First-principles data

We ran r2SCAN meta-GGA on Pt₈Cu (I4/mmm) and found that its volume per atom is 14.9 Å3/atom.

We ran HSEsol on Cs₁₆SrHg₇I₈Br₂₄ (Cm) and found that its volume per atom is 43.3 Å3/atom.

We ran r2SCAN meta-GGA on Ca4Ir6O19 (I23) and found that its volume per atom is 12.9 Å3/atom.

When Rb₂Al₂Sb₂O₇ (P3̄m1) is calculated with r2SCAN meta-GGA, the volume per atom is 18.1 Å3/atom.

When Ca₈Bi₅As (I4̄) is calculated with r2SCAN+rVV10, the volume per atom is 30.4 Å3/atom.

We ran r2SCAN+U on La₃MoO₆ (R3̄) and found that its volume per atom is 16.5 Å3/atom.

We ran HSE06 hybrid DFT on ThSnN (P4/nmm) and found that its volume per atom is 23.0 Å3/atom.

We ran r2SCAN meta-GGA on BeO (F-43m) and found that its volume per atom is 6.9 Å3/atom. When BeO (P63mc) is measured, the volume is 6.90 Å³/atom (diffraction).

When BaC₄O₄ (I4/mcm) is calculated with r2SCAN meta-GGA, the volume per atom is 14.0 Å3/atom. In experiments on it, the volume is 13.94 Å³/atom (diffraction).

When Ba₂Ge₃ (Cmcm) is calculated with r2SCAN meta-GGA, the volume per atom is 30.1 Å3/atom.

When Ag4Ga3Cr(SO4)8 (C2/m) is calculated with r2SCANh, the volume per atom is 12.3 Å3/atom.

When Sn₇W₈TcO₃₂ (C2) is calculated with r2SCAN meta-GGA, the volume per atom is 13.7 Å3/atom.

We ran PBE0 on Ba₈Sr₂₃MgO₃₂ (Pmmm) and found that its volume per atom is 18.1 Å3/atom.

We ran HSE06 hybrid DFT on CaHfN₂ (R3̄m) and found that its volume per atom is 13.0 Å3/atom.

When Y₃In (P6₃/mmc) is calculated with r2SCAN+rVV10, the volume per atom is 28.8 Å3/atom.

When Zn₂Sn₂Sb₃N (C2) is calculated with r2SCAN+rVV10, the volume per atom is 25.4 Å3/atom.

We ran r2SCAN+rVV10 on ZnGaGeAs₃ (Cm) and found that its volume per atom is 22.4 Å3/atom.

When Li₂Cr₃TiO₈ (R3̄m) is calculated with r2SCAN+U, the volume per atom is 10.1 Å3/atom.

We ran r2SCAN+D4 on α-ZrNI (Pmmn) and found that its volume per atom is 24.6 Å3/atom.

When In3GaP4 (I-42m) is calculated with r2SCAN meta-GGA, the volume per atom is 24.3 Å3/atom.

We ran r2SCAN+U+rVV10 on Sr₂V₃O₉ (Cc) and found that its volume per atom is 13.0 Å3/atom.

We ran r2SCAN meta-GGA on CaCdPb (P-62m) and found that its volume per atom is 27.8 Å3/atom.

When Ni₅InAl₄ (P4/mmm) is calculated with r2SCAN meta-GGA, the volume per atom is 12.4 Å3/atom.

We ran r2SCAN meta-GGA on Ba₈SrAg₆ (R3̄) and found that its volume per atom is 41.0 Å3/atom.

When Ni₂₄Ge₈N (Pm3̄m) (spin polarization neglected) is calculated with r2SCAN meta-GGA, the volume per atom is 11.0 Å3/atom.

When MnFe₃P₂ (Pm) is calculated with r2SCAN meta-GGA, the volume per atom is 11.3 Å3/atom.

We ran r2SCAN+U on LiNiMnO₄ (Imma) and found that its volume per atom is 9.6 Å3/atom.

When LiGaPo₂ (I4̄2d) is calculated with r2SCAN+rVV10, the volume per atom is 32.4 Å3/atom.

When AgCuZnSnTe₄ (I4̄) is calculated with r2SCAN meta-GGA, the volume per atom is 30.4 Å3/atom.

When Mg₄Te₃Se (Pmm2) is calculated with r2SCAN+rVV10, the volume per atom is 31.4 Å3/atom.

When Sc2AgAl (P4/mmm) is calculated with r2SCAN+rVV10, the volume per atom is 19.5 Å3/atom.

We ran r2SCAN meta-GGA on Au₇CdAl₂ (P2₁) and found that its volume per atom is 17.9 Å3/atom.